{"compound": "Ni5Cu10BN", "space_group": "P3m1", "method": "DFT-r2SCAN", "remark": "the magnetic order is undecided", "largest atomic moment [μB]": 0.88, "magnetisation [T]": 0.15, "size of the spin polarisation at Fermi level [%]": 22, "lead of parallel spins over the best other order [meV per magnetic atom]": -2}
{"compound": "V9S16", "space_group": "C2/m", "method": "DFT-r2SCAN", "remark": "the magnetic order is undecided", "largest atomic moment [μB]": 1.60, "magnetisation [T]": 0.27, "size of the spin polarisation at Fermi level [%]": 100, "lead of parallel spins over the best other order [meV per magnetic atom]": 3}
{"compound": "Cs3Gd2I9", "space_group": "P63/mmc", "method": "r2SCAN+rVV10", "remark": "the magnetic order is undecided", "largest atomic moment [μB]": 7.00, "magnetisation [T]": 0.00, "lead of parallel spins over the best other order [meV per magnetic atom]": -1}
{"compound": "Tb2FeSe4", "space_group": "Pnma", "method": "DFT-r2SCAN", "remark": "4f moments left out", "largest atomic moment [μB]": 3.33, "magnetisation [T]": 0.00, "lead of parallel spins over the best other order [meV per magnetic atom]": -4}
{"compound": "BaLaCuTiO6", "space_group": "Pma2", "method": "r2SCAN+U", "largest atomic moment [μB]": 0.69, "magnetisation [T]": 0.00, "lead of parallel spins over the best other order [meV per magnetic atom]": -56}
{"compound": "Hg4Ir4O13", "space_group": "F-43m", "method": "DFT-r2SCAN", "largest atomic moment [μB]": 0.44, "magnetisation [T]": 0.00, "size of the spin polarisation at Fermi level [%]": 0.00, "lead of parallel spins over the best other order [meV per magnetic atom]": -13}
{"compound": "fresnoite-type K2V3O8", "method": "r2SCAN+U", "remark": "the magnetic order is undecided", "largest atomic moment [μB]": 0.63, "magnetisation [T]": 0.06, "lead of parallel spins over the best other order [meV per magnetic atom]": 0.0, "lab value": "ordered moment 0.72 μB (single crystal, for V, 1.6 K, single-crystal neutron diffraction)"}
{"compound": "GeMo31O47N", "space_group": "P1", "method": "r2SCAN+U", "largest atomic moment [μB]": 1.70}
{"compound": "Co5Ni", "space_group": "P-62m", "method": "DFT-r2SCAN", "largest atomic moment [μB]": 1.91, "magnetisation [T]": 1.74, "size of the spin polarisation at Fermi level [%]": 69, "lead of parallel spins over the best other order [meV per magnetic atom]": 145}
{"compound": "Li3Ca3Nd3Mg16Zn4", "space_group": "R3m", "method": "DFT-r2SCAN", "remark": "4f moments left out", "largest atomic moment [μB]": 0.06, "magnetisation [T]": 0.01, "size of the spin polarisation at Fermi level [%]": 1}
{"compound": "KOsO3", "space_group": "Cmmm", "method": "DFT-r2SCAN", "largest atomic moment [μB]": 0.61, "magnetisation [T]": 0.00, "lead of parallel spins over the best other order [meV per magnetic atom]": -75.1}
{"compound": "MnNi3N", "space_group": "Pm-3m", "method": "DFT-r2SCAN", "largest atomic moment [μB]": 4.13, "magnetisation [T]": 1.19, "size of the spin polarisation at Fermi level [%]": 67, "lead of parallel spins over the best other order [meV per magnetic atom]": 56.7}
{"compound": "Y7Co6Al5", "space_group": "C2/m", "method": "DFT-r2SCAN", "largest atomic moment [μB]": 1.27, "magnetisation [T]": 0.00, "size of the spin polarisation at Fermi level [%]": 0.00, "lead of parallel spins over the best other order [meV per magnetic atom]": -21}
{"compound": "Cs3NaAu", "space_group": "Cmcm", "method": "r2SCAN+rVV10", "remark": "the magnetic order is undecided", "largest atomic moment [μB]": 0.01, "magnetisation [T]": 0.01, "size of the spin polarisation at Fermi level [%]": 1}
{"compound": "La6Sn6V5S22", "space_group": "P-1", "method": "r2SCAN+rVV10", "largest atomic moment [μB]": 1.78, "magnetisation [T]": 0.00, "size of the spin polarisation at Fermi level [%]": 0.00}
{"compound": "Ni45Ag14Ge16", "space_group": "P-3", "method": "DFT-r2SCAN", "remark": "the magnetic order is undecided", "largest atomic moment [μB]": 0.06, "magnetisation [T]": 0.02, "size of the spin polarisation at Fermi level [%]": 29}